Computed values

tetragonal Al<sub>4</sub>PAs<sub>2</sub>Sb (I-42m) (ε_[100] = +1%, uniaxial) was studied in r²SCAN, where its computed smallest direct gap equals 1.483 eV.

Within DD-r2SCANH, rhombohedral Mg<sub>2</sub>HgZn<sub>2</sub>Te<sub>5</sub> (R3m) (shear strain of +2.25% between the [0001] and [11-20] directions) is found to have a computed smallest direct gap of 1.741 eV.

rhombohedral Ba<sub>2</sub>CaZn<sub>3</sub>O<sub>3</sub>S<sub>3</sub> (R3) was studied in r²SCAN, where its computed smallest direct gap equals 3.005 eV.

Experiment gives unstrained WS2 (3R, R3m) a smallest direct gap of 2.06 eV (77 K, A exciton transition energy, exciton binding not added). 3R-WS2 (R3m) (-1.6% uniaxial strain along [1-100]) was studied in HSE06+D3, where its computed smallest direct gap equals 2.539 eV, its energy relative to the unstrained cell equals 3.635 meV/atom and its uniaxial stress, positive in tension equals -4.205 GPa.

rhombohedral RbSrCaO<sub>6</sub>I (R3) was studied in PBEsol0, where its computed smallest direct gap equals 5.837 eV.

tetragonal BiSeO (I4/mmm) was studied in r2SCAN0, where its computed smallest direct gap equals 2.125 eV.

Measurements on Cd0.5Zn0.5S0.5Se0.5 (wurtzite, P63mc) find a band gap of 2.45 eV (film, 300 K, optical transmission). Within LDA, monoclinic ZnCdSSe (Cm) (+1% (001) biaxial strain, out-of-plane dimension fixed) is found to have a computed smallest direct gap of 0.768 eV.

Cs4BeBi2 (R-3m) was studied in HSE06, where its computed smallest direct gap equals 1.317 eV.

LuAuSSe (R-3m) was studied in r2SCAN+D4, where its computed smallest direct gap equals 1.388 eV.

Within HSE06, InAl3N3P (Pm) (-0.75% biaxial strain in the (001) plane) is found to have a computed smallest direct gap of 0.717 eV.

Within HISS, trigonal SnZn<sub>3</sub>Se<sub>3</sub>Te (P3m1) is found to have a computed smallest direct gap of 1.701 eV and a hole mass (harmonic mean over directions) of 0.313 m_e.

Within HSE06, AgInTe2O8 (C2/m) is found to have a computed smallest direct gap of 2.030 eV.